ferroelectric orthorhombic zirconium dioxide
functional: rigid-ion Morse (force field)
Debye temperature Θ_D from the average sound velocity: 747.6 K

B2 ZnY
functional: DFT-PBE
Debye temperature Θ_D from the average sound velocity: 284.2 K
measured: Debye temperature 307 K (from the elastic constants, on a single crystal)

Ga5AlAs6 (Cm)
functional: PET-OMat-S (machine-learned potential)
Debye temperature Θ_D from the average sound velocity: 324.3 K

tetragonal Al2CuAgS4 (I-4)
functional: DFT-PBEsol
Debye temperature Θ_D from the average sound velocity: 338.6 K

tetragonal ZrMoCN (P4/mmm), in the HfZrCN lattice
functional: DFT (r2SCAN)
Debye temperature Θ_D from the average sound velocity: 624.8 K

KBiO2 (R-3m), on the lattice of RbBiO2
functional: DFT-PBEsol
Debye temperature Θ_D from the average sound velocity: 282.1 K

α-molybdenum diboride
functional: DFT-PBEsol
Debye temperature Θ_D from the average sound velocity: 770.3 K
measured: MoB2 (phase not stated): Debye temperature 534 K (calorimetric, low temperature, acoustic modes only convention, low-temperature heat capacity)

tetragonal ZrHfN2 (P4/mmm)
functional: DFT-PBE
Debye temperature Θ_D from the average sound velocity: 556.6 K

cubic Ti2LaKO6 (Fm-3m)
functional: DFT-PBE
Debye temperature Θ_D from the average sound velocity: 653.5 K

trigonal silicon carbide (SiC) (P3m1)
functional: GFN1-xTB (tight binding)
Debye temperature Θ_D from the average sound velocity: 995.7 K
measured: SiC (3C, F-43m): Debye temperature 1200 K (quoted as acoustic-phonon Debye temperature, approximate)

MnZn6 (Cmmm)
functional: PET-OMat-S (machine-learned potential)
Debye temperature Θ_D from the average sound velocity: 322.5 K

tetragonal Al4AsPN2 (P-42m)
functional: DFT-PBEsol
Debye temperature Θ_D from the average sound velocity: 509.7 K

orthorhombic In3PSb2 (Imm2)
functional: DFT (LDA)
Debye temperature Θ_D from the average sound velocity: 226.7 K

monoclinic Sn3Ge4Si3 (Cm)
functional: MACE-MPA-0 (machine-learned potential)
Debye temperature Θ_D from the average sound velocity: 261.3 K

W4Mo3N7 (P3m1)
functional: PET-OMat-S (machine-learned potential)
Debye temperature Θ_D from the average sound velocity: 488.3 K

tetragonal VTiCN (P4/mmm)
functional: DFT-PBEsol
Debye temperature Θ_D from the average sound velocity: 970.9 K

monoclinic MnCdO2 (C2/m)
functional: DFT-PBE
Debye temperature Θ_D from the average sound velocity: 358.3 K

trigonal Zn2SeTe (P3m1)
functional: DFT-PBE
Debye temperature Θ_D from the average sound velocity: 234.8 K

In3P2Sb (Imm2)
functional: PBE+D3(BJ)
Debye temperature Θ_D from the average sound velocity: 246.9 K

orthorhombic SiGe (Imm2)
functional: SevenNet-l3i5 (machine-learned potential)
Debye temperature Θ_D from the average sound velocity: 377.6 K

beta-cobalt
functional: PET-OMat-S (machine-learned potential)
Debye temperature Θ_D from the average sound velocity: 491.5 K
measured: Debye temperature 410 K (cubic)

orthorhombic AlInSbAs (Pmm2)
functional: DFT-PBE
Debye temperature Θ_D from the average sound velocity: 253.5 K

monoclinic In4Te5O (Cm)
functional: DFT-PBEsol
Debye temperature Θ_D from the average sound velocity: 142.2 K

In2GaB2Sb5 (Imm2)
functional: MACE-MPA-0 (machine-learned potential)
Debye temperature Θ_D from the average sound velocity: 208.7 K

orthorhombic Al3BSb2As2 (Pmm2)
functional: PBE+D3
remark: doubtful
Debye temperature Θ_D from the average sound velocity: 348.8 K

hexagonal Y2MgS4 (P-6m2)
functional: DFT-PBE
Debye temperature Θ_D from the average sound velocity: 190.1 K

monoclinic Al2In3P4Sb (Cm)
functional: PET-OMAD-S (machine-learned potential)
Debye temperature Θ_D from the average sound velocity: 306.7 K

orthorhombic Ga3InSb4 (Pmm2)
functional: PET-OMAD-S (machine-learned potential)
Debye temperature Θ_D from the average sound velocity: 221.5 K

monoclinic Sn3Si5 (Pm)
functional: SevenNet-l3i5 (machine-learned potential)
Debye temperature Θ_D from the average sound velocity: 296.8 K

trigonal AlGaAs2 (P3m1)
functional: DFT-PBE
Debye temperature Θ_D from the average sound velocity: 348.9 K

orthorhombic AlIn5Sb2As4 (Pmm2)
functional: SevenNet-l3i5 (machine-learned potential)
Debye temperature Θ_D from the average sound velocity: 205.5 K

bcc Fe (Im-3m)
functional: DFT (LDA)
Debye temperature Θ_D from the average sound velocity: 553.3 K
measured: Debye temperature 470 K (compiled low-temperature limit)